DFT results

At the optB88-vdW level, rhombohedral Zn2SiO4 [R-3, #148] shows a ΔHf of -2.2 eV atom⁻¹. In experiments on it, the formation enthalpy is -391.9 kcal/mol, or -2.428 eV/atom (willemite, 298 K).
According to BEEF-vdW, with its ensemble's spread, LiH [Fm-3m] has a ΔHf of -0.4 eV atom⁻¹. Experimentally, it has a formation enthalpy of -21.61 kcal/mol (rock-salt, 298 K).
At the DFT (r2SCAN) level, hexagonal Lu5Si3 [P63/mcm, #193] shows a ΔHf of -0.8 eV atom⁻¹.
According to rVV10, LBO (LiB3O5) [Pna21] has a ΔHf of -2.5 eV atom⁻¹. Experimentally, it has a formation enthalpy of -1113.7 kcal/mol for Li2B6O10, or -2.683 eV/atom (polycrystal, 298 K, solution calorimetry).
At the r2SCAN+D4 level, cubic Mo4GaS8 shows a ΔHf of -1.0 eV atom⁻¹.
At the LAK level, B2 RhGd shows a ΔHf of -0.8 eV atom⁻¹. Experiment gives it a formation enthalpy of -140 kJ/mol, or -0.75 eV/atom (298 K, high temperature calorimetry).
At the r2SCAN+rVV10 level, cubic AlFe3 [Fm-3m, #225] shows a ΔHf of -0.1 eV atom⁻¹. As measured, AlFe3 (Fm-3m) has a formation enthalpy of -78 kJ/mol (assessed experimental data).
At the BLYP level, BGO (Bi4Ge3O12) shows a ΔHf of -1.5 eV atom⁻¹.
According to r2SCANh, hexagonal perovskite Ta4Ba5O15 has a ΔHf of -3.3 eV atom⁻¹.
According to DFT (PBE), crednerite (MnCuO2) has a ΔHf of -1.2 eV atom⁻¹.
According to BEEF-vdW, In2BP3O12 [P63/m] has a ΔHf of -2.1 eV atom⁻¹.
At the rVV10 level, B27-TiB shows a ΔHf of -0.8 eV atom⁻¹. Experiment gives it a formation enthalpy of -167.2 kJ/mol (SHS calorimetry).